formula & symmetry & case & method & mean atomic volume [Å^3/atom] & experiment \\
\hline
tetragonal strontium tin oxide & I4/mcm, tetragonal & -1.2% uniaxial strain parallel to [110] & DFT-r2SCAN & 13.2 & unstrained SrSnO3 (Pnma): volume = 13.13 Å³/atom (diffraction) \\
CoPt$_3$Ni$_2$Si$_3$ & Imm2, orthorhombic & +1.5% uniaxial strain parallel to [001] & DFT-HSE06 & 13.3 & - \\